ordered CsCl0.25I0.75 (space group Cmmm, #65) by M06-HF -> computed widest gap near the Fermi level 9.157 eV, computed gap between filled and empty levels 9.157 eV
SrAg2S2 (space group Fddd, #70), K at the Sr position (K_Sr), 1 out of 6 by HSE06 -> computed widest gap near the Fermi level 2.754 eV, computed gap between filled and empty levels 0.000 eV
CsCaMnCl6 (space group C2, #5) by evGW@r2SCAN (remark: doubtful) -> computed widest gap near the Fermi level 4.468 eV
B3N2P (space group C222, #21), neutral N-on-P antisite defect (N_P), 24-atom simulation cell by HSE06 -> computed widest gap near the Fermi level 2.937 eV, computed gap between filled and empty levels 2.937 eV
Mg2Zn5Te7 (space group Imm2, #44), Al at the Zn position (Al_Zn) (site 2 of 3), 1 out of 10 by HSE06 -> computed widest gap near the Fermi level 2.151 eV, computed gap between filled and empty levels 0.000 eV
NaMgAsO4 (space group I-4, #82), Mo at the As position (Mo_As), 1 out of 5 by MVS -> computed widest gap near the Fermi level 4.305 eV, computed gap between filled and empty levels 0.629 eV
SiO2 (space group Cmc21, #36) by LDA -> computed widest gap near the Fermi level 5.403 eV, computed gap between filled and empty levels 5.403 eV; vs measured: SiO2 (quartz, P3121): band gap = 9.0 eV (approximate)
orthorhombic CaZrO3 (space group Pnma, #62), Cd at the Zr position (Cd_Zr), 1 out of 8 by LC-ωPBE (remark: doubtful) -> computed widest gap near the Fermi level 5.319 eV
delafossite ScCuO2 (space group R-3m, #166), Gd at the Sc position (Gd_Sc), 1 out of 7 by PBEsol -> computed widest gap near the Fermi level 2.257 eV, computed gap between filled and empty levels 2.257 eV; vs measured: undoped ScCuO2 (3-layer polytype, R-3m): optical gap = 3.88 eV (powder, UV-vis absorption spectra)
ordered Cd0.5Zn0.5S0.25Se0.75 (space group Amm2, #38), P at the Se position (P_Se) (site 2 of 2), 1 out of 12 by r2SCAN+D3(BJ) -> computed widest gap near the Fermi level 1.236 eV, computed gap between filled and empty levels 0.000 eV
Mg3BN3 (space group P4/mmm, #123), Sb at the B position (Sb_B), 1 out of 8 by HSE06 -> computed widest gap near the Fermi level 0.659 eV, computed gap between filled and empty levels 0.000 eV, net spin moment of the cell 0.000 μB, largest spin moment on one atom 0.295 μB
KSn2I5 (space group Fmmm, #69) by M06-SX (remark: doubtful: the cell's symmetry or starting geometry may have kept it from a lower structure) -> computed widest gap near the Fermi level 2.524 eV, computed gap between filled and empty levels 2.524 eV
Hg5ZnS6 (space group P3m1), Ag substituting for Hg (site 2 of 5), 1 in 20 by HSE06 -> computed widest gap near the Fermi level 0.564 eV, computed gap between filled and empty levels 0.000 eV
Na4AuCoO5 (space group Cmcm, #63), neutral missing Na atom (v_Na) (4-fold site), 44-atom simulation cell by DSH -> computed widest gap near the Fermi level 3.609 eV, computed gap between filled and empty levels 0.728 eV, net spin moment of the cell 17 μB, largest spin moment on one atom 3.243 μB
ordered In1.5Al0.5O3 (space group P-6m2, #187), neutral missing O atom (v_O) (next to 4 In), 30-atom simulation cell by r²SCAN -> computed widest gap near the Fermi level 1.940 eV, computed gap between filled and empty levels 1.940 eV
MgCd2SSe2 (space group Cm), Br substituting for Se (site 4 of 4), 1 in 12 by r²SCAN -> computed widest gap near the Fermi level 1.618 eV, computed gap between filled and empty levels 0.000 eV
ordered In0.125Al0.875N (space group Pm, #6), P at the N position (P_N) (site 2 of 8), 1 out of 16 by DD-r2SCANH -> computed widest gap near the Fermi level 3.962 eV, computed gap between filled and empty levels 3.962 eV
ordered In0.2Ga0.4Al0.4N (space group Imm2, #44), neutral O in an interstitial position (O_i), 30-atom simulation cell by r²SCAN -> computed widest gap near the Fermi level 2.233 eV, computed gap between filled and empty levels 2.233 eV
rock-salt SnTe (space group Fm-3m, #225), S at the Te position (S_Te), 1 out of 16 by HSE06 (remark: doubtful: the cells may differ in a second way, such as a distortion that only some of them made, so their differences needn't come from the stated change) -> computed widest gap near the Fermi level 0.255 eV, computed gap between filled and empty levels 0.255 eV; vs measured: undoped SnTe (NaCl type, Fm-3m): band gap = 0.18 eV (300 K)
ordered K0.5Na0.5SrCl3 (space group R3, rhombohedral), substitutional rubidium on the potassium site, 1 in 4 by AM05 -> computed widest gap near the Fermi level 5.530 eV, computed gap between filled and empty levels 5.530 eV
Mg2GeO4 (space group Fddd, #70), neutral missing Ge atom (v_Ge), 28-atom simulation cell by PBEsol+D3(BJ) -> computed widest gap near the Fermi level 1.960 eV, computed gap between filled and empty levels 0.209 eV; vs measured: Mg2GeO4 (spinel, Fd-3m): optical gap = 5.1 eV (film, spectroscopic ellipsometry)
Cu2CdGeSe4 (space group Pc) by SOGGA -> computed widest gap near the Fermi level 0.273 eV, computed gap between filled and empty levels 0.050 eV; vs measured: Cu2CdGeSe4 (tetragonal stannite, I-42m): band gap = 1.2 eV (single crystal, 300 K, optical absorption)
BeAg2GeSe4 (space group I-4, #82), As at the Se position (As_Se), 1 out of 16 by PBEsol -> computed widest gap near the Fermi level 0.417 eV, computed gap between filled and empty levels 0.000 eV
Ca2VO3 (space group C2/m, #12) by HSE06 -> computed widest gap near the Fermi level 2.909 eV, computed gap between filled and empty levels 2.909 eV, largest spin moment on one atom 2.392 μB